Simulation summary

Within DFT (r2SCAN), Mg2Pt3O8 (magnesium platinum oxide) (space group No. 212) is found to have a B_0 of 135 GPa. Zr18O4N17 (space group No. 12) was studied in DFT (r2SCAN), where its B_0 equals 181 GPa. When ZrV2O7 (Pa-3) is measured, the bulk modulus is 17 GPa (high-pressure synchrotron X-ray powder diffraction). ZrV2O7 (zirconium vanadium oxide) (space group No. 205) was studied in DFT (r2SCAN), where its B_0 equals 77 GPa. Sr3Au2Zn3 (space group Cmcm) was studied in r²SCAN+rVV10, where its B_0 equals 38 GPa. Within DFT (r2SCAN), Sr3La5Mn4Ta4O24 (space group No. 1) is found to have a B_0 of 152 GPa. Within DFT (r2SCAN), BaSrSiO4 (space group No. 62) is found to have a B_0 of 87 GPa. Within DFT (r2SCAN), Ac3Cu4Si4 (actinium copper silicide) (space group No. 71) is found to have a B_0 of 88 GPa. Within DFT (r2SCAN), Lu3NbO7 (lutetium niobium oxide) (space group No. 1) is found to have a B_0 of 167 GPa.